Task: estimate the PBEsol result for Y2Ga2AlInN6 (P1).
Answer: calculated electronic band gap 2.32 eV

Task: estimate the MS2 result for a neutral vacancy on the C sublattice (site 1 of 2) in Si2CGe (P3m1) (32-atom supercell, elemental reference states) (remark: doubtful: it includes the strain energy of another functional's geometry).
Answer: ΔE_f 1.33 eV

Q: What does r2SCAN give for the (001) facet of rocksalt LaAs (Fm-3m) (film thickness 6.2 Å)?
A: The conduction band minimum below the vacuum level is 3.38 eV.

Task: estimate the PET-OMAD-S (machine-learned potential) result for the (0001) surface of Li3Ga2 (R-3m) (9.2 Å film).
Answer: E_surf 1.76 J m-2

Q: What does PBEsol give for the (11-20) facet of ordered Ge0.75Si0.25 (R3m) (H-terminated 9.9 Å slab)?
A: The valence band maximum below the vacuum level is 4.41 eV.

Q: What does PBE give for the (100) facet of Pb4AuRh (I422) (film thickness 13.9 Å) (remark: doubtful: it includes the strain energy of another functional's geometry)?
A: The E_surf is 0.33 J m-2.

Task: estimate the PBE+D3(BJ) result for an atomically thin sheet of PtSnS2Se2 (Pm) (3-layer slab).
Answer: calculated minimum vertical band gap 0.837 eV

Q: What does PBEsol give for V2CdZnO7 (C2)?
A: The mean nearest-neighbour (NN) distance of zinc for a coordination number of 6 is 2.104 Å and the mean nearest-neighbour (NN) distance of cadmium for a coordination number of 6 is 2.321 Å.

Task: estimate the PBEsol result for VCu3Se3S (R3m).
Answer: electron band mass 1.50 m0

Q: What does HSE06@PBE give for epsilon-InSe?
A: The calculated electronic band gap is 0.93 eV.
Experiment gives it a band gap of 1.31 eV (4 K, near-band-edge photoluminescence peak).

Task: estimate the r2SCAN result for Se-site I (site 1 of 3) in a sheet of Sb2Se3 (16.7% I-doped) (remark: doubtful).
Answer: valence band maximum below the vacuum level 4.68 eV

Q: What does PBE+D3(BJ) give for an atomically thin sheet of HfS3 (P21/m) (2-layer slab)?
A: The energy of cleavage is 0.42 J m-2.

Task: estimate the PBEsol result for a neutral Ba vacancy in cubic perovskite BaMoO3 (Pm-3m) (40-atom cell, from the pure elements) (remark: doubtful: the cell's symmetry or starting geometry may have kept it from a lower structure).
Answer: ΔE_f 3.69 eV

Q: What does PET-MAD-S 1.6 (machine-learned potential) give for Nb3TaGe2Se2 (C2)?
A: The bulk modulus is 158 GPa.

Q: What does PET-OMAD-S (machine-learned potential) give for the (001) facet of α-cristobalite SiO2 (P43212) (film thickness 5.3 Å)?
A: The E_surf is 2.03 J m-2.
As measured, SiO2 (phase not stated) has a mean surface energy of 0.3 J/m².

Task: estimate the PBEsol result for the (10-10) facet of In6PN5 (P31m) (film thickness 16.4 Å).
Answer: valence band maximum below the vacuum level 5.03 eV